When Hf₅MoIr₄ [P4/mmm] is calculated with SevenNet-l3i5 (machine-learned potential), the bulk modulus B0 is 177 GPa.
We ran PBEsol on γ-MoC [P-6m2] (+1.5% biaxial strain in the (0001) plane) and found that its mean atomic volume is 10 Å³/atom.
We ran optB88-vdW on Ta [Im3̄m] and found that its DOS within ~0.2 eV of EF is 1.384 states/eV per atom and its average vF is 5.877 10⁵ m/s.
When LiTaO₂ [P6₃/mmc] is calculated with HSE06, the calculated VBM–CBM gap is 2.7 eV.
When HgCd₃Se₂Te₂ [R3m] (-1% (101̄0) biaxial strain) is calculated with r2SCANh, the calculated direct gap Eg,dir is 0.697 eV.
When C10H10O4S2 [P-1] is calculated with rVV10, the calculated direct gap Eg,dir is 2.849 eV.
When B2 FeAl is calculated with MS0 (remark: doubtful: the cells may be in different spin or electronic states, so their differences needn't come from the stated change), the DOS within ~0.2 eV of EF is 1.060 states/eV per atom, the average vF is 3.202 10⁵ m/s, the spin polarization around the Fermi energy is -72.20 % and the maximum spin magnetic moment on a single atom is 0.606 μB. Measurements on FeAl (Pm-3m) find an ordered moment of 0 μB (for Fe).
We ran PET-OMat-S (machine-learned potential) on VHfS₄ [I4̄] and found that its bulk modulus B0 is 8 GPa.
We ran r2SCAN on Ba₃Ge₄ [Immm] (at 4.5 GPa) and found that its mean atomic volume is 28 Å³/atom. Measurements on Ba3Ge4 (Cmmm) at ambient pressure find a volume of 31.12 Å³/atom (diffraction).
We ran MACE-MPA-0 (machine-learned potential) on Ti₄Ag₃AuHg₈ [I4/mmm] and found that its formation energy per atom is 0.1 eV per atom.
When BaSrHfS₄ [Cmmm] (+0.5% (001) biaxial strain) is calculated with PBEsol, the mean atomic volume is 26 Å³/atom.
We ran BEEF-vdW on SrBi4O6Br2 [I4/mmm] and found that its formation energy per atom is -1.5 eV per atom.
When ZnMg₅Se₄Te₂ [P3m1] is calculated with PET-OMat-S (machine-learned potential), the bulk modulus B0 is 41 GPa.
We ran M11 on ferroelectric LiTaO₃ and found that its calculated direct gap Eg,dir is 11.00 eV. As measured, it has a smallest direct gap of 4.9 eV (298 K).
We ran PBEsol+DMFT on PtCoNi₄ [Pmmm] (constrained to the MnCoNi₄ lattice) and found that its max. long-lived d moment (PM state) is 1.198 μB, its maximum equal-time d-shell moment is 1.727 μB and its mass enhancement m*/m is 2.216.
We ran r2SCAN on Ag₃BrI₂ [Imm2] and found that its me* is 0.21 m_0.